Task: estimate the r2SCAN+D3(BJ) result for a sheet of Sb2STe2 [R3m] (1 layer) (remark: doubtful).
Answer: electron affinity χ 4.88 eV

Task: estimate the SevenNet-l3i5 (machine-learned potential) result for a C$_{N}$ center (site 4 of 4) in AlGa$_3$N$_4$ [P3m1, No. 156] (1 in every 16 substituted).
Answer: energy of substitution 2.76 eV

Task: estimate the LDA result for a (110) thin film of boron phosphide (approx. thickness 11 Å, Sb instead of the outermost P).
Answer: mean density of states in a window of roughly ±0.2 eV centred on E$_F$ 0.164 states/eV per atom

Q: What does LDA give for the (10-10) surface of 2H-gallium antimonide (11.2 Å thin film)?
A: The electron affinity χ is 4.15 eV.
In experiments on GaSb (cubic, F-43m), the electron affinity is 4.06 eV (300 K).

Task: estimate the r2SCAN result for M'-yttrium tantalate.
Answer: formation energy per atom -3.60 eV atom⁻¹
As measured, YTaO4 (P2/c) has a formation enthalpy of -2067 kJ/mol (M' monoclinic, powder, 298 K, oxide melt solution calorimetry with literature oxide enthalpies).

Q: What does r2SCAN give for Rb$_2$LiInCl$_6$ [R-3m, No. 166]?
A: The calculated E$_g$ is 4.02 eV.

Q: What does r2SCAN+rVV10 give for a sheet of GeS2 [P42/nmc] (1 layer)?
A: The IP is 5.88 eV.

Task: estimate the EAM (force field) result for CoAgCu [I4mm, No. 107].
Answer: bulk modulus K 131 GPa

Q: What does LDA give for orthorhombic nickel germanide?
A: The formation energy per atom is -0.39 eV atom⁻¹.

Task: estimate the r2SCAN result for the (101) surface of HfSnO$_4$ [I4$_1$/amd, No. 141] (9.7 Å thin film).
Answer: surface energy σ 1.16 J m-2

Q: What does PBEsol give for the (100) surface of ZrCuSiAs [P4/nmm, No. 129] (7.3 Å thin film)?
A: The surface energy σ is 1.80 J m-2.

Q: What does r2SCAN give for a (001) thin film of CuAuSn (t$_{film}$ ≈ 13 Å, surface ∥ parent {001}_tet, Sb replacing the outermost Sn)?
A: The workfunction is 4.81 eV.

Task: estimate the r2SCAN+D3(BJ) result for a Zn$_{Ga}$ center in InGaO$_3$ [R3c, No. 161] (25% Zn substitution).
Answer: cell spin magnetic moment 1 μB and largest local magnetic moment (spin contribution) 0.163 μB

Task: estimate the PBEsol result for the (110) surface of SnGeTe$_2$ [P4/mmm, No. 123] (12.2 Å thin film).
Answer: average nearest-neighbour interatomic distance 2.838 angstrom, film thickness measured between the outermost atomic centers 9.402 angstrom and shortest interatomic distance d$_{min}$ 2.728 angstrom

Q: What does PBE give for a Ba$_{Sr}$ center in Sr$_2$Pt$_5$Cd$_5$ [Amm2, No. 38] (16.7% Ba substitution)?
A: The mean density of states in a window of roughly ±0.4 eV centred on E$_F$ is 0.407 states/eV per atom.

Q: What does PBEsol give for Hf2SnGeO8 [Immm]?
A: The hole eff. mass (directional harmonic avg.) is 1.689 mₑ.